When monoclinic ordered Hf0.25Zr0.25Ti0.5O2 (space group P2) (+1.5% uniaxial strain along [010]) is calculated with DFT (r2SCAN), the lattice constant a is 4.744 Å, the lattice constant b is 5.720 Å, the lattice constant c is 5.035 Å, the density is 5.998 g/cm³, the mean distance to the nearest neighbour is 1.917 Å and the shortest distance from Zr to its first shell of neighbours is 2.043 Å.

We ran DFT-PBE on orthorhombic CuAl (space group Pmmn) (+1.2% biaxial strain in the (010) plane) and found that its lattice constant a is 2.911 Å, its lattice constant b is 3.638 Å, its lattice constant c is 5.236 Å, its density is 5.423 g/cm³, its mean distance to the nearest neighbour is 2.559 Å and its shortest distance from Al to its first shell of neighbours is 2.559 Å. When unstrained CuAl (body-centered orthorhombic) is measured, the density is 5.13 g/cm³.

We ran DFT-PBE on tetragonal WMgSr2O6 (at 10 GPa) and found that its lattice constant a is 5.496 Å, its lattice constant c is 7.902 Å, its density is 6.671 g/cm³ and its mean distance to the nearest neighbour is 2.058 Å. In the lab, WMgSr2O6 (I4/m) at ambient pressure shows a = 5.585, c = 7.946 Å (powder X-ray diffraction).

We ran DFT-PBEsol on orthorhombic YRbOTe (space group Pmm2) (-0.75% biaxial strain in the (001) plane) and found that its lattice constant a is 3.851 Å, its lattice constant b is 5.294 Å, its lattice constant c is 6.369 Å, its density is 4.067 g/cm³, its mean distance to the nearest neighbour is 2.530 Å and its shortest distance from Y to its first shell of neighbours is 2.135 Å.